DFT results

Task: estimate the r2SCAN meta-GGA result for CuSnO2 in P4mm (remark: doubtful: it includes the strain energy of another functional's geometry).
Answer: formation enthalpy -0.95 eV per atom

Q: What does rev-vdW-DF2 give for Sn4PtTe10 in P-3m1 (at 2 GPa)?
A: The lattice parameter along the a axis is 4.185 Å, the c-axis length is 28.43 Å, the theoretical density is 7.495 g/cm^3, the mean distance to the closest neighbouring atom is 2.954 Å, the shortest Pt–neighbor distance in the first coordination shell is 2.740 Å and the distance from Pt to its farthest first-shell neighbor is 2.740 Å.

Task: estimate the PBEsol+D3 result for Al6As5Sb in P3m1 (+1% biaxial strain in the (0001) plane).
Answer: calculated band gap 0.54 eV

Q: What does DFT (PBEsol) give for LiNbO3-type TiFeO₃ (+0.75% (0001) biaxial strain)?
A: The lattice parameter along the a axis is 5.076 Å, the c-axis length is 13.69 Å, the theoretical density is 4.950 g/cm^3, the mean distance to the closest neighbouring atom is 1.925 Å, the shortest Fe–neighbor distance in the first coordination shell is 2.022 Å and the distance from Fe to its farthest first-shell neighbor is 2.131 Å.
Experimentally, unstrained TiFeO3 (LiNbO3-type, R3c) has a = 5.124, c = 13.747 Å (hexagonal setting, synchrotron powder XRD). Experimentally, unstrained TiFeO3 (wangdaodeite (LiNbO3 type), R3c) has a density of 4.9 g/cm³.

Task: estimate the rev-vdW-DF2 result for Sn2AsBr in Pmn21 (-2% biaxial strain in the (010) plane).
Answer: lattice parameter along the a axis 4.097 Å, unit-cell parameter b 11.66 Å, c-axis length 4.772 Å, theoretical density 5.712 g/cm^3, mean distance to the closest neighbouring atom 2.777 Å and shortest Br–neighbor distance in the first coordination shell 2.916 Å

Q: What does DFT (PBEsol) give for As1 In1 V1 in C2?
A: The near-Fermi-level density of states (DOS, window half-width ≈ 0.2 eV) is 0.614 states/eV per atom.

Q: What does Stillinger-Weber (force field) give for Cd1 Hg1 Te2 in P3m1?
A: The cell volume per atom is 33.8 Å^3/atom.

Q: What does DFT (PBE) give for Au4 Ba1 Sb2 in R-3m?
A: The theoretical density is 10.91 g/cm^3, the mean distance to the closest neighbouring atom is 2.887 Å, the lattice parameter along the a axis is 4.789 Å, the c-axis length is 26.87 Å and the average distance from the Sb site to its 4 nearest neighbors is 2.764 Å.

Q: What does DFT (PBEsol) give for cubic BaTiO3 in Pm-3m?
A: The cell volume per atom is 12.6 Å^3/atom.
In experiments on it, the volume is 12.89 Å³/atom (diffraction).

Task: estimate the DFT (PBEsol) result for Pb1 S2 Ta1 in P6₃/mmc.
Answer: near-Fermi-level density of states (DOS, window half-width ≈ 0.2 eV) 0.313 states/eV per atom

Task: estimate the r2SCAN meta-GGA result for In1 O3 Sc1 in R32 (+1% (0001) biaxial strain).
Answer: hole conductivity effective mass (directional harmonic mean) 1.479 mₑ, total energy per atom referenced to zero strain 2.406 meV/atom and ⟨σ_∥⟩ (tension positive) 3.360 GPa

Task: estimate the DFT (PBE) result for Fe3 Ni5 in Pmm2 (-0.5% (001) biaxial strain).
Answer: calculated band gap 0.00 eV

Q: What does DFT (PBE) give for Bi1 Li6 O6 Rb1 in R-3m?
A: The Debye temperature from elastic constants is 476.6 K.

Q: What does SevenNet-0 (machine-learned potential) give for GeSi2 in Cm (at 4 GPa)?
A: The cell volume per atom is 20.6 Å^3/atom.

Q: What does DFT (PBEsol) give for Cu2 Ga1 In1 O4 in P-3m1?
A: The bulk modulus B is 146 GPa.

Q: What does DFT (PBEsol) give for Cd1 Hg1 S1 Se1 in R3m (remark: without LO-TO splitting)?
A: The top zone-centre optical mode is 257 cm⁻¹.